rigid-ion Morse (force field) predicts that SrCu2O2 (space group I41/amd) (+1.5% uniaxial strain along [110]) (remark: doubtful: it relaxed to a cell whose proportions differ from the given one's by over 8%) has an atomic volume of 14 Å³ per atom.
PET-OMat-S (machine-learned potential) gives In2Al3N4Sb (space group Imm2) an atomic volume of 15 Å³ per atom.
r²SCAN predicts that ordered Nb3Mo0.25W0.75 (space group I4/mmm) has an atomic volume of 17 Å³ per atom.
GGA-PBEsol gives Ga4AlB3P8 (space group Pmm2) an atomic volume of 17 Å³ per atom.
r2SCAN+D3(BJ) gives GeH8 (space group I-4m2) (under 1 GPa) (remark: doubtful: two programs disagree under rev-vdW-DF2) an atomic volume of 10 Å³ per atom.
HSE gives RhGa2Al6 (space group P-62m) an atomic volume of 16 Å³ per atom.
r2SCAN+D3(BJ) gives Hf4VSSe9 (space group P3m1) an atomic volume of 24 Å³ per atom.
GGA-PBEsol gives LaIrSi (space group P213) an atomic volume of 21 Å³ per atom. In experiments on it, the volume is 21.47 Å³/atom (diffraction).
SCAN gives CdSn3Se2Te2 (space group R3m) an atomic volume of 29 Å³ per atom.
GGA-PBEsol predicts that K3Na2AuO2Te (space group P-4m2) (+2% biaxial strain parallel to (001)) has an atomic volume of 27 Å³ per atom.
SevenNet-l3i5 (machine-learned potential) predicts that NbCo6Al5 (space group Cmmm) has an atomic volume of 12 Å³ per atom.
r2SCAN+D3(BJ) predicts that xenon (Xe) (space group P63/mmc) (under 3 GPa) has an atomic volume of 44 Å³ per atom.
GGA-PBEsol predicts that CsBH2F2 (space group P-4m2) (Pmm2 site ordering, fraction of unlike pairs = 67%) has an atomic volume of 17 Å³ per atom.
SevenNet-l3i5 (machine-learned potential) predicts that PbAl2SnO6 (space group P4/mmm) has an atomic volume of 11 Å³ per atom.
GGA-PBEsol gives NiIrPt4Al8 (space group P2/m) an atomic volume of 15 Å³ per atom.
SevenNet-l3i5 (machine-learned potential) gives Mg2Cd3InCu2 (space group C222) (remark: doubtful: it relaxed to a cell whose proportions differ from the given one's by over 8%) an atomic volume of 19 Å³ per atom.
OFR2 gives LaRhGa (space group P-62m) an atomic volume of 20 Å³ per atom.
r²SCAN predicts that Cu2SiSe3 (space group Cm) (Cm site ordering, fraction of unlike pairs = 50%) has an atomic volume of 21 Å³ per atom.
rVV10 predicts that C20H8S2 (space group P21/c) (under 4.5 GPa) has an atomic volume of 9 Å³ per atom. Experiment gives C20H8S2 (P21/c) at ambient pressure a volume of 10.75 Å³/atom (173 K, diffraction).
PET-MAD-S 1.6 (machine-learned potential) gives Ta5CoRu5Pt (space group Imm2) an atomic volume of 15 Å³ per atom.
HSE gives LaPdCuCd (space group R3m) an atomic volume of 22 Å³ per atom.
r²SCAN gives ordered PbSnS0.5Te1.5 (space group P4/mmm) an atomic volume of 32 Å³ per atom.
rev-vdW-DF2 predicts that Ge2BiSc3Te8 (space group Pm) (uniaxial [010] strain of +1%) has an atomic volume of 30 Å³ per atom.
BEEF-vdW predicts that LaPd (space group P63/mmc) has an atomic volume of 28 Å³ per atom.
CHGNet 0.3.0 (machine-learned potential) gives CrMoAs2 (space group Pmc21) an atomic volume of 16 Å³ per atom.
PET-OMat-S (machine-learned potential) predicts that MgSn4Se5 (space group R-3m) has an atomic volume of 27 Å³ per atom.
rev-vdW-DF2 predicts that Ge3Sn2C3 (space group P-6m2) has an atomic volume of 22 Å³ per atom.
MACE-MPA-0 (machine-learned potential) predicts that Ti7CoCu8 (space group Pmm2) (uniaxial [001] strain of -1.5%) has an atomic volume of 14 Å³ per atom.
GGA-PBEsol gives NbVF6 (space group I4/mmm) (+2% biaxial strain in the (110) plane) an atomic volume of 16 Å³ per atom.
GGA-PBEsol gives Hf3Co2Zr2Si5 (space group Pmm2) an atomic volume of 18 Å³ per atom.
r²SCAN predicts that RbHfBr3 (space group P63/mmc) has an atomic volume of 31 Å³ per atom.
r²SCAN predicts that Nb3CrAl2C2 (space group P3m1) has an atomic volume of 14 Å³ per atom.